DFT results

SG4 gives Pb4Ta2O9 in No. 176 (remark: doubtful) a hole mass (harmonic mean over directions) of 1.586 m_e.
GGA-PBEsol predicts that MgAg3B in No. 194 has a calculated band gap of 0.00 eV.
vdW-DF3-opt1 gives Zr2Ti2PbSb in No. 107 a formation energy of -0.43 eV/atom.
r²SCAN+D3(BJ) gives TiP2O6F2 in No. 164 (remark: doubtful) a mean electron effective mass of 1.48 m_e.
HSE06+BSE predicts that monoclinic Y2O3 (uniaxial ε_[100] = +2.25%, ε⊥ = 0) has a binding energy of the lowest direct exciton of 0.605 eV and a refractive index at 589 nm with excitons of 2.073. Experiment gives unstrained Y2O3 (B-type, C2/m) a refractive index of 1.97 (at 589 nm, only one index listed).
PET-MAD-S 1.6 (machine-learned potential) gives Si in No. 206 (remark: metallic, and in good metals electrons carry most of the heat; the lattice part leaves out scattering by electrons, so may be too high) a mean lattice thermal conductivity at 300 K of 37.24 W/(m K) and a mean lattice thermal conductivity at 300 K with a single isotope of each element of 38.48 W/(m K). In the lab, it shows a thermal conductivity of 20 W/(m K) (polycrystal, 300 K, measured total).
PBEsol+DMFT gives ZrTiNbPd in No. 35 a calculated band gap of 0.00 eV.
GGA-PBEsol predicts that VRh2Pd in P4/mmm has a bulk modulus of 265 GPa.
r²SCAN predicts that MgCaGe2P4 in I-4 has a hole mass (harmonic mean over directions) of 0.399 m_e.
r²SCAN predicts that LuSc3O6 in No. 148 has a formation energy of -3.76 eV/atom.
revTPSS predicts that MnReRh4Al6 in No. 139 has a calculated band gap of 0.00 eV.
GGA-PBEsol gives Ag2InGa in P4/mmm a volume of 18.2 Å³/atom.